Computed values

| Formula | Space group | System | measured | Theory | ΔHf [eV atom⁻¹] |
|---|---|---|---|---|---|
| hexagonal Hf5Sn3 | P63/mcm | - | - | r2SCAN meta-GGA | -0.43 |
| orthorhombic B2OsW2 | Pnnm | - | - | r2SCAN meta-GGA | -0.27 |
| high-temperature La2O6W | - | - | La2O6W (phase not stated): formation enthalpy -2807 kJ/mol | r2SCAN meta-GGA | -3.27 |
| delafossite CuO2Rh | R-3m | - | - | r2SCAN+U+rVV10 | -0.86 |
| Ba2PdSn6 | P-3m1 | - | - | r2SCAN meta-GGA | -0.56 |
| HgO | P3221 | - | formation enthalpy -21.4 kcal/mol (hexagonal, 298 K) | HSE06+D3 | -0.29 |
| monoclinic MoO4Zn | - | - | MoO4Zn (P-1): formation enthalpy -1139.7 kJ/mol | r2SCAN+rVV10 | -2.04 |
| monoclinic In2S4Sc | C2/m | - | - | r2SCAN meta-GGA | -1.19 |
| orthorhombic GaSn3Sr4 | Pmm2 | - | - | r2SCAN meta-GGA | -0.74 |
| tetragonal BeGeTe4Tl2 | I-42m | - | - | r2SCAN+rVV10 | -0.28 |
| TlCoTe2 | P-3m1 | - | - | r2SCAN+rVV10 | -0.18 |
| Bi2SnTe4 | R-3m | - | formation enthalpy -170.5 kJ/mol (298 K, EMF) | vdW-DF-cx | -0.24 |
| TbS2 | P4/nmm | - | - | r2SCAN+rVV10 | -2.00 |
| SrCu2Sn2 | C2/m | - | - | r2SCAN+rVV10 | -0.39 |
| Ba2NiReO6 | Fm-3m | - | - | r2SCAN meta-GGA | -2.31 |
| hexagonal Ge2W | P6222 | - | - | r2SCAN meta-GGA | 0.22 |
| cubic CoGeSi | F-43m | - | - | r2SCAN meta-GGA | -0.16 |
| Sr2Mn(CO3)F5 | P21/c | - | - | r2SCAN+U | -3.08 |
| orthorhombic Ga2GeO4 | Ama2 | - | - | r2SCAN meta-GGA | -1.76 |
| monoclinic Cu5Pt7 | C2/m | - | - | r2SCAN+rVV10 | -0.15 |
| GeS2 | I-42d | - | GeS2 (P21/c): formation enthalpy -125 kJ/mol (at 298 K, by fluorine bomb calorimetry) | HSE06 hybrid DFT | -0.38 |
| monoclinic Te7Y5 | C2/m | - | - | r2SCAN+rVV10 | -1.65 |
| cubic Al2NZr3 | P4132 | spin polarization neglected | - | r2SCAN meta-GGA | -0.97 |
| trigonal GeNiO6Te | P312 | - | - | r2SCAN+U | -1.43 |